DFT-r2SCAN predicts that Ta3W2N5 (tantalum tungsten nitride) (Amm2) has a theoretical band gap of 0.00 eV.
GFN1-xTB (tight binding) gives Mo2S3Se (Pmc21) (remark: doubtful: it relaxed to a cell whose proportions differ from the given one's by over 8%) a theoretical band gap of 1.08 eV. As measured, Mo2S3Se (alloy, P63/mmc) has an optical gap of 1.79 eV (1 layer, photoluminescence).
PBE0@PBE predicts that tetragonal germanium(IV) sulfide (I-42d) (biaxially strained by -0.5% in the (110) plane) has a theoretical band gap of 4.13 eV. Experiment gives unstrained GeS2 (amorphous) an optical gap of 3.2 eV (298 K, approximate).
GW (G₀W₀@PBEsol) gives Cs2ClBr (P4/mmm) (-3% biaxial strain in the (001) plane) a theoretical band gap of 7.10 eV.
DFT-PBE predicts that Mo2Cu (Fm-3m) has a theoretical band gap of 0.00 eV.
DFT-PBE predicts that Ti3Ir3Ge2Si (P3) (in the unit cell of Ti3Co3Ge2Si) has a theoretical band gap of 0.00 eV.
B3PW91 predicts that rock salt tin(II) telluride (Fm-3m) (+2.4% [110] uniaxial strain) (remark: doubtful: the run may have ended in a false, metastable or unconverged electronic or spin state) has a theoretical band gap of 0.00 eV. In the lab, unstrained SnTe (rock-salt, Fm-3m) shows a band gap of 0.3 eV (0 K, direct).
DFT-PBE gives a free-standing 2D crystal of HfTiSe4 (hafnium titanium selenide) (isotropic in-plane strain of +2.25%) (remark: doubtful: the gap is so narrow that the bands may be crossed or inverted) a theoretical band gap of 0.14 eV.